| Formula | Symmetry | Case | Method | Remark | Result | experiment |
|---|---|---|---|---|---|---|
| C$_2$SiTa | P3m1 | - | PET-MAD-S 1.6 (machine-learned potential) | - | G$_{VRH}$ 112.1 GPa; Hill-averaged Young's modulus 285.2 GPa; elastic modulus C$_{11}$ 367.5 GPa; elastic modulus C$_{12}$ 90.31 GPa; elastic modulus C$_{13}$ 138.2 GPa; elastic modulus C$_{33}$ 422.0 GPa | - |
| Mo$_3$S$_5$Se$_3$W | Cm | +0.75% biaxial strain in the (100) plane | GFN1-xTB (tight binding) | doubtful: it relaxed to a cell whose proportions differ from the given one's by over 8% | strain energy E$_s$ 1.163 meV atom⁻¹; mean in-plane normal stress in the tension-positive convention 1.344 GPa | - |
| NaNO2 | Imm2 | -1.6% uniaxial strain along [001] | WC | - | theoretical minimum vertical band gap 2.618 eV | unstrained NaNO2 (Imm2): optical gap 3.22 eV (77 K, optical absorption onset) |
| MnP-type NiSi | Pnma | -1.2% biaxial strain in the (001) plane | DFT (LDA) | - | density of states within about 0.2 eV of the Fermi energy 0.266 states/eV per atom; strain energy E$_s$ 3.489 meV atom⁻¹; mean in-plane normal stress in the tension-positive convention -4.176 GPa | - |
| C$_3$Hf$_2$Ta | C2/m | C2/m order with 50% unlike pairs | MACE-MPA-0 (machine-learned potential) | - | E$_f$ -0.9 eV per atom | - |
| Al$_5$N$_6$Sc | P3m1 | - | hybrid DFT (HSE06) | - | theoretical minimum vertical band gap 4.342 eV | - |
| O$_4$SiSn | P6$_3$ | - | DFT-PBE | - | E$_f$ -2.0 eV per atom | - |
| O$_9$Pb$_3$SnZr$_2$ | Amm2 | - | DFT-PBE | - | E$_f$ -2.1 eV per atom | - |